When AlB2-type TiB2 in P6/mmm is calculated with HISS, the mean atomic volume is 8.3 A^3/atom. When TiB2 (P6/mmm) is measured, the volume is 8.55 Å³/atom (diffraction).
When NbZrCGe in P-6m2 is calculated with HSE06 hybrid DFT, the density of states within about 0.2 eV of the Fermi energy is 0.444 states/eV per atom.